- NiAl5 [P-3m1]: WC N(E) within ~0.2 eV of EF 0.391 states/eV per atom
- PdAu2Zn2 [R-3m], -1.5% biaxial strain in the (0001) plane, other dimensions held: HSE06 hybrid DFT N(E) within ~0.2 eV of EF 0.170 states/eV per atom, strain energy per atom 7.795 meV per atom, mean in-plane stress (negative in compression) -5.509 GPa
- TaRuCo [P63/mmc], -3% uniaxial strain along [0001]: r2SCAN meta-GGA N(E) within ~0.2 eV of EF 0.588 states/eV per atom, strain energy per atom 16.18 meV per atom, uniaxial stress σ (positive in tension) -13.09 GPa
- MgSc3Co2 [P4/mmm]: WC (remark: doubtful) N(E) within ~0.2 eV of EF 0.608 states/eV per atom, electron spin polarization in an energy window around EF 35.81 %
- Lu3MgY2 [P4/mmm], at the lattice parameters of MgLa3Y2: AM05+U N(E) within ~0.2 eV of EF 1.606 states/eV per atom
- AgGe2LiSr [I-4m2], at the lattice parameters of SrAgCuGe2: r²SCAN+SOC N(E) within ~0.2 eV of EF 0.332 states/eV per atom
- NiSnZr4 [I422]: r2SCAN meta-GGA N(E) within ~0.2 eV of EF 1.141 states/eV per atom, direction-averaged Drude plasma frequency 2.533 eV, ab-plane unscreened plasma frequency 2.108 eV, Drude ħω_p (c-axis component) 3.219 eV, ρ × λ (directional average) 16.62 10⁻¹⁶ Ω m², basal-plane resistivity scaling figure of merit (ρ0λ) 20.21 10⁻¹⁶ Ω m²
- AlNbW [Cmcm]: HSE06 hybrid DFT N(E) within ~0.2 eV of EF 0.289 states/eV per atom
- BaCaCu [I4mm]: DFT (PBEsol) N(E) within ~0.2 eV of EF 1.021 states/eV per atom, ⟨vF⟩ 3.321 10⁵ m/s, shear modulus (VRH average) 12.41 GPa, Young's modulus E in the Hill approximation 31.22 GPa, single-crystal elastic constant C11 44.61 GPa, single-crystal elastic constant C12 12.26 GPa
- AgInZr2 [Cmmm]: DFT-LDA N(E) within ~0.2 eV of EF 0.834 states/eV per atom, ⟨vF⟩ 4.598 10⁵ m/s
- Sc2TaZn6 [P6/mmm]: WC N(E) within ~0.2 eV of EF 0.555 states/eV per atom
- CoInNiSc [F-43m], at the lattice parameters of ScIrCoIn: rev-vdW-DF2+SOC N(E) within ~0.2 eV of EF 0.614 states/eV per atom, maximum atom-resolved spin moment 0.827 Bohr magnetons, maximum absolute local orbital moment 0.062 Bohr magnetons
- Co3Ga4Ti [P4/mmm]: PBEsol+SOC N(E) within ~0.2 eV of EF 0.503 states/eV per atom
- Mo2TaV [Cmmm]: optB86b-vdW N(E) within ~0.2 eV of EF 0.779 states/eV per atom, ⟨vF⟩ 5.270 10⁵ m/s
- rock-salt ZrN [Fm-3m], +6.75% shear strain between [001] and [110]: HSE06 hybrid DFT N(E) within ~0.2 eV of EF 0.263 states/eV per atom, ⟨vF⟩ 12.13 10⁵ m/s, shear stress τ 9.247 GPa
- MgPt6Si [P4/mmm]: MS2 N(E) within ~0.2 eV of EF 0.585 states/eV per atom
- CuAl2-type NiTa2, (001)-plane biaxial strain: -3%: BEEF-vdW N(E) within ~0.2 eV of EF 1.120 states/eV per atom, strain energy per atom 38.74 meV per atom, mean in-plane stress (negative in compression) -12.91 GPa
- AgBaO2 [Cmcm], at the lattice parameters of BaRhO2: DFT-LDA N(E) within ~0.2 eV of EF 0.671 states/eV per atom
- CoN [F-43m], under 9 GPa pressure: vdW-DF N(E) within ~0.2 eV of EF 0.751 states/eV per atom, ⟨vF⟩ 4.862 10⁵ m/s
- ZrZn2Si [P4/mmm]: r2SCAN meta-GGA N(E) within ~0.2 eV of EF 0.252 states/eV per atom, ⟨vF⟩ 8.370 10⁵ m/s, direction-averaged Drude plasma frequency 5.920 eV, ab-plane unscreened plasma frequency 6.210 eV, Drude ħω_p (c-axis component) 5.292 eV, ρ × λ (directional average) 14.15 10⁻¹⁶ Ω m²
- Ge3MoSiW [Cm], +1% [100] uniaxial strain, lateral dimensions fixed: SCAN N(E) within ~0.2 eV of EF 0.147 states/eV per atom
- FeHfRuSc [F-43m]: DFT-LDA N(E) within ~0.2 eV of EF 0.926 states/eV per atom, ⟨vF⟩ 3.579 10⁵ m/s
- Ta4Nb4MnFe [Cmmm], +0.8% uniaxial strain along [010]: vdW-DF-cx N(E) within ~0.2 eV of EF 0.779 states/eV per atom
- GeNiZn [Pmmm]: DFT-LDA N(E) within ~0.2 eV of EF 0.446 states/eV per atom, ⟨vF⟩ 6.862 10⁵ m/s
- CaCu4In [F-43m], -0.75% [001] uniaxial strain: LDA (VWN) N(E) within ~0.2 eV of EF 0.472 states/eV per atom
- Mg3ZrAu4 [Im-3m], on the lattice of Mg3ZrIr4: HISS+SOC N(E) within ~0.2 eV of EF 0.378 states/eV per atom
- HfNi3 [Pm-3m]: r²SCAN+SOC N(E) within ~0.2 eV of EF 0.338 states/eV per atom
- Cu4InMn [F-43m]: PBEsol+SOC N(E) within ~0.2 eV of EF 0.348 states/eV per atom, maximum atom-resolved spin moment 3.847 Bohr magnetons, maximum absolute local orbital moment 0.010 Bohr magnetons; vs expt.: Cu4InMn (P63mc): ordered moment 4.5 μB (for Mn, at 22 K, by neutron diffraction)
- NbNi2 [Immm], +2.4% biaxial strain in the (001) plane: r2SCAN meta-GGA N(E) within ~0.2 eV of EF 0.692 states/eV per atom, ⟨vF⟩ 3.675 10⁵ m/s, strain energy per atom 15.61 meV per atom, mean in-plane stress (negative in compression) 7.925 GPa
- CHfNZr [Pmn21]: DFT (PBEsol) N(E) within ~0.2 eV of EF 0.234 states/eV per atom, shear modulus (VRH average) 145.1 GPa, Young's modulus E in the Hill approximation 360.4 GPa, Poisson's ratio (Hill) 0.242, longitudinal acoustic velocity (polycrystalline average) 6.621 km s⁻¹, shear sound speed (polycrystalline) 3.865 km s⁻¹
- B2 FeSi, +3% biaxial (001) strain at constant perpendicular cell length: HSE06 hybrid DFT (remark: doubtful) N(E) within ~0.2 eV of EF 0.054 states/eV per atom
- Ga4NAs3 [Pmm2], on the lattice of Ga4NP3: PBEsol+D3(BJ)+SOC N(E) within ~0.2 eV of EF 0.035 states/eV per atom